Simulation summary

PBE+D3(BJ) run on InGaTe2, ultrathin sheet finished: softest optical mode frequency at q = 0 (negative if unstable) = 36.07 1/cm
DFT (r2SCAN) run on zincblende SiGe, +5.4% shear strain between [110] and [001] finished: softest optical mode frequency at q = 0 (negative if unstable) = 403.6 1/cm, mean electronic dielectric constant ε∞ = 13.15
DFT (LDA) run on GePb2 (space group I-4m2) finished: softest optical mode frequency at q = 0 (negative if unstable) = 21.62 1/cm
DFT-PBE run on Zn2TiGeO6 (space group R3) finished: softest optical mode frequency at q = 0 (negative if unstable) = 99.48 1/cm
SevenNet-l3i5 (machine-learned potential) run on AlN (space group Fm-3m), +1% uniaxial strain along [111] finished: softest optical mode frequency at q = 0 (negative if unstable) = 372.1 1/cm
DFT-PBEsol run on Ti4PdPt3Si4 (space group P-43m) finished: softest optical mode frequency at q = 0 (negative if unstable) = 115.8 1/cm, birefringence (ne − no) = 0.000
MACE-MPA-0 (machine-learned potential) run on MgCrO4 (space group I4_1/amd) finished: softest optical mode frequency at q = 0 (negative if unstable) = 64.42 1/cm
PBE+D3(BJ) run on Hg3S2Se (space group I-4m2) finished: softest optical mode frequency at q = 0 (negative if unstable) = 16.10 1/cm
PET-OMat-S (machine-learned potential) run on Ti3Mo2Cu5 (space group P3m1) finished: softest optical mode frequency at q = 0 (negative if unstable) = -55.10 1/cm
DFT (LDA) run on HgO (space group P3221), +1.5% biaxial strain in the (0001) plane finished: softest optical mode frequency at q = 0 (negative if unstable) = 37.55 1/cm
r2SCAN+rVV10 run on GaBAsP (space group R3m), +0.75% uniaxial strain along [1-100] finished: softest optical mode frequency at q = 0 (negative if unstable) = 98.87 1/cm
SevenNet-0 (machine-learned potential) run on Sr2HfPbO6 (space group P4/mmm) finished: softest optical mode frequency at q = 0 (negative if unstable) = -88.66 1/cm
PET-OMat-S (machine-learned potential) run on Ag6S2HCl (space group C2) finished: softest optical mode frequency at q = 0 (negative if unstable) = -194.9 1/cm
DFT-PBEsol run on Ge3N4 (space group I-43d) finished: softest optical mode frequency at q = 0 (negative if unstable) = 141.8 1/cm, mean electronic dielectric constant ε∞ = 5.747, static refractive index n(0) averaged over directions = 2.397, birefringence (ne − no) = 0.000; vs experiment: Ge3N4 (Fd-3m): refractive index 2.4 (Brillouin scattering combined with laser ultrasonics)
SevenNet-0+D3(BJ) (machine-learned potential) run on Cd2Zr2P3Cl3 (space group C2/m) finished: softest optical mode frequency at q = 0 (negative if unstable) = 31.11 1/cm
DFT-PBE run on L10 PtZn, +1% biaxial strain in the (001) plane finished: softest optical mode frequency at q = 0 (negative if unstable) = 151.2 1/cm
PET-MAD-S 1.6 (machine-learned potential) run on TeMoO6 (space group P4mm) finished: softest optical mode frequency at q = 0 (negative if unstable) = -130.8 1/cm
MACE-MPA-0 (machine-learned potential) run on Na3AgO (space group Pm-3m), -1.6% biaxial strain in the (001) plane finished: softest optical mode frequency at q = 0 (negative if unstable) = 79.69 1/cm
SevenNet-l3i5 (machine-learned potential) run on CdIn2HfO6 (space group P-6m2) finished: softest optical mode frequency at q = 0 (negative if unstable) = -150.4 1/cm
optB88-vdW run on NiAs-type PtSn (space group P63/mmc), -2% uniaxial strain along [11-20] finished: softest optical mode frequency at q = 0 (negative if unstable) = 63.56 1/cm
DFT (r2SCAN) run on tetragonal ZrO2, at 7.5 GPa finished: softest optical mode frequency at q = 0 (negative if unstable) = 149.2 1/cm
PET-OMat-S (machine-learned potential) run on MgCu2SnTe4 (space group I-4) finished: softest optical mode frequency at q = 0 (negative if unstable) = 48.25 1/cm
DFT-PBEsol run on MnFePdNi (space group Pmmm) finished: softest optical mode frequency at q = 0 (negative if unstable) = 136.3 1/cm
DFT-PBE run on YSc2N3 (space group Cmcm), -0.75% uniaxial strain along [010] finished: softest optical mode frequency at q = 0 (negative if unstable) = -64.36 1/cm